First-principles data

Formula, Space group, Theory, Mean atomic volume [Å³ per atom], measured
D022 TiAl3, -, DFT (r2SCAN), 16, -
RaBiO2Br, "Cmcm, No. 63", r²SCAN+rVV10, 24, -
KZnSb, "P-6m2, No. 187", DFT (r2SCAN), 32, KZnSb (P63/mmc): volume = 31.24 Å³/atom (diffraction)
Ba3NiSb2O9, P63/mmc, DFT (r2SCAN), 14, Ba3NiSb2O9 (P63mc): volume = 14.15 Å³/atom (diffraction)
ZnTe, F-43m, DFT (r2SCAN), 29, volume = 28.08 Å³/atom (diffraction)
BaNiGe3, "I4mm, No. 107", DFT (r2SCAN), 20, -
Sr2LuRuO6, "P21/c, No. 14", hybrid DFT (HSE06), 13, volume = 13.36 Å³/atom (diffraction)
Ru2FeSi, "R-3m, No. 166", DFT (r2SCAN), 13, -
Cr2IrAl2B2, "Cmmm, No. 65", DFT (r2SCAN), 10, -
C18H14O2N4, C2/c, r²SCAN+D4, 10, -
Zr2ZnN, "Cmcm, No. 63", DFT (r2SCAN), 16, -
BiO2, "C2/c, No. 15", r²SCAN+rVV10, 14, volume = 13.98 Å³/atom (diffraction)